Q: What does r2SCAN+rVV10 give for ZnGe4(AsO4)6 (space group R-3)?
A: The volume is 12.1 Å³/atom.

Task: estimate the r2SCAN result for NaCuI2 (space group P3m1).
Answer: volume 30.7 Å³/atom

Q: What does r2SCAN+U give for La2NiGeO6 (space group P2_1/c, #14)?
A: The volume is 11.8 Å³/atom.

Task: estimate the r2SCAN result for La2TbAu2As4 (space group Cm).
Answer: volume 24.9 Å³/atom

Task: estimate the r2SCAN result for Ta19C20 (space group P4/m, #83).
Answer: volume 11.3 Å³/atom

Q: What does r2SCAN+rVV10 give for NiAs-type platinum monobismuthide (space group P6_3/mmc, #194)?
A: The volume is 22.7 Å³/atom.
Measurements on PtBi (P63/mmc) find a volume of 22.13 Å³/atom (diffraction).

Q: What does r2SCAN give for bismuth(III) oxide (space group P-1, #2)?
A: The volume is 18.0 Å³/atom.
In experiments on Bi2O3 (P-421c), the volume is 16.91 Å³/atom (diffraction).

Task: estimate the r2SCAN+rVV10 result for BP (space group P63mc).
Answer: volume 11.6 Å³/atom
As measured, BP (F-43m) has a volume of 11.68 Å³/atom (diffraction).

Q: What does r2SCAN+rVV10 give for K2Ca4AuSnSb2 (space group I4/mmm, #139)?
A: The volume is 32.9 Å³/atom.

Task: estimate the r2SCANh result for Y11AgGa20O48 (space group C2).
Answer: volume 11.6 Å³/atom

Task: estimate the vdW-DF-cx result for SnSeS (space group R3m).
Answer: volume 24.8 Å³/atom

Q: What does HSEsol give for Cu2CdGeTe4 (space group I-42m, #121)?
A: The volume is 27.8 Å³/atom.

Q: What does r2SCAN give for Hf12TlPbGe4C6 (space group P3, #143)?
A: The volume is 16.6 Å³/atom.

Q: What does r2SCAN+rVV10 give for KPtGa6 (space group P4/mmm, #123)?
A: The volume is 19.5 Å³/atom.

Task: estimate the HSE06 result for In12Ga11Si2P23 (space group P3m1).
Answer: volume 23.0 Å³/atom

Task: estimate the r2SCAN+rVV10 result for rutile magnesium fluoride.
Answer: volume 10.7 Å³/atom
Experiment gives MgF2 (P42/mnm) a volume of 10.88 Å³/atom (diffraction).

Q: What does r2SCAN give for PbAu2O4 (space group I41/a)?
A: The volume is 14.4 Å³/atom.

Q: What does r2SCAN give for MnFe4Te4 (space group C2)?
A: The volume is 20.8 Å³/atom.

Task: estimate the r2SCAN+U result for Ge2V2O7 (space group C2/c, #15).
Answer: volume 12.7 Å³/atom

Q: What does r2SCAN+rVV10 give for SrHgMo2O8 (space group I-4, #82)?
A: The volume is 13.6 Å³/atom.

Q: What does r2SCAN give for MgGa2SnN4 (space group I-4)?
A: The volume is 12.6 Å³/atom.

Task: estimate the r2SCAN result for Mn3Sc4Cr2O12 (space group I4_1/amd, #141).
Answer: volume 11.7 Å³/atom

Q: What does r2SCAN give for MnIr2Be (space group Fm-3m, #225)?
A: The volume is 12.3 Å³/atom.

Task: estimate the r2SCAN result for Li15Mg3N7 (space group P3m1, #156).
Answer: volume 10.5 Å³/atom